Computed values

WC predicts that half-Heusler GeIrNb has a theoretical band gap of 0.59 eV. PBEsol predicts that aluminium vanadate (AlVO₄) (I4₁/amd) (with the lattice vectors of ScVO₄) has a theoretical band gap of 2.44 eV. HSE06@PBE predicts that orthorhombic distrontium silicide has a theoretical band gap of 0.87 eV. HSE06 gives ordered Sn₀.₂Si₀.₈ (Imm2) (with the lattice vectors of GeSi₄) a theoretical band gap of 0.65 eV. HSE06 gives 1T-palladium diselenide (P3̄m1) (uniaxial strain ε = -1% along [11̄00]) a theoretical band gap of 0.00 eV. In experiments on unstrained PdSe2 (layered pentagonal, Pbca), the band gap is 0.49 eV (300 K, photoconductor spectral response). r2SCAN predicts that γ-MoC (P-6m2) (-1% uniaxial strain along [1-100]) has a theoretical band gap of 0.00 eV. In the lab, unstrained MoC (NaCl type, Fm-3m) shows a band gap of 0 eV (a metal, no gap). HSEsol gives TaPt₂ intermetallic (Fd3̄m) a theoretical band gap of 0.00 eV. WC gives B₂C₂La₃N₂ (C2/m) (+0.5% isotropic strain within the (100) plane) a theoretical band gap of 0.00 eV. rev-vdW-DF2 predicts that AuO₂P (Pm) (remark: doubtful: the gap is so narrow that the bands may be crossed or inverted) has a theoretical band gap of 0.10 eV. HSE06 gives Fe₅Co₆In intermetallic (Immm) (+1.6% isotropic strain within the (001) plane) a theoretical band gap of 0.00 eV. sX-LDA gives BrCl₅Cs₂Ni (I4mm) (+2.4% isotropic strain within the (001) plane) a theoretical band gap of 1.36 eV. HISS predicts that Ni₃AgSn₂Sb (nickel silver tin antimonide) (Cm) (-1.5% isotropic strain within the (100) plane) has a theoretical band gap of 0.00 eV.